DFT results

Task: estimate the DFT (PBE) result for scheelite-type rubidium periodate.
Answer: volume per atom 20.7 Å³ per atom
When RbIO4 (I41/a) is measured, the volume is 19.04 Å³/atom (diffraction).

Q: What does DFT (LDA) give for NaSb$_{3}$O$_{8}$ in P2?
A: The volume per atom is 11.4 Å³ per atom.

Q: What does DFT (r2SCAN) give for TiInB in P63/mmc?
A: The volume per atom is 14.6 Å³ per atom.

Task: estimate the DFT (PBE) result for La$_{4}$PtIn$_{2}$Ge$_{3}$ in Immm.
Answer: volume per atom 26.3 Å³ per atom

Q: What does DFT (r2SCAN) give for HfSeS in P3m1?
A: The volume per atom is 25.1 Å³ per atom.

Q: What does DFT (r2SCAN) give for Ba$_{3}$HfRe$_{2}$O$_{9}$ in P4/mmm?
A: The volume per atom is 13.8 Å³ per atom.

Task: estimate the DFT (PBE) result for Eu4O3Br2 in P-3m1.
Answer: volume per atom 22.3 Å³ per atom

Task: estimate the DFT (r2SCAN) result for BaSr$_{2}$AlO$_{4}$F in I4/mcm.
Answer: volume per atom 14.8 Å³ per atom

Q: What does DFT (r2SCAN) give for Be3Al4O9 in Cm?
A: The volume per atom is 8.2 Å³ per atom.

Task: estimate the DFT (PBE) result for Ta$_{5}$OsSi$_{2}$ in I4/mcm.
Answer: volume per atom 16.5 Å³ per atom

Q: What does r²SCAN+rVV10 give for Ti$_{5}$Sn$_{2}$S$_{12}$ in C2/m?
A: The volume per atom is 21.7 Å³ per atom.

Task: estimate the DFT (PBE) result for Nd$_{3}$CoNi$_{2}$Ga$_{3}$ in P$\bar{6}$.
Answer: volume per atom 19.2 Å³ per atom

Task: estimate the r²SCAN+rVV10 result for TlAg2PSe4 in I-42m.
Answer: volume per atom 25.1 Å³ per atom

Task: estimate the DFT (PBE) result for Rh$_{2}$Ga$_{2}$Ge in P$\bar{4}$c2.
Answer: volume per atom 15.8 Å³ per atom

Task: estimate the r²SCAN+rVV10 result for graphitic BC$_{3}$ in P6/mmm.
Answer: volume per atom 10.6 Å³ per atom

Q: What does DFT (r2SCAN) give for Ta$_{3}$Ni$_{2}$AlC in Fd$\bar{3}$m?
A: The volume per atom is 13.4 Å³ per atom.